| Compound | Space group | Method | Result | measured |
|---|---|---|---|---|
| P63mc ZnO(10-10) on I41/a SrAu2O4(100) | - | r²SCAN+rVV10 | separation work 1.53 J/m²; closest atomic contact across the interface 1.93 angstrom; interface dipole Δ -0.105 eV | - |
| MoN | P63/mmc | r²SCAN | theoretical Eg 0.0 eV | MoN (P63mc): band gap 0 eV (a metal, no gap) |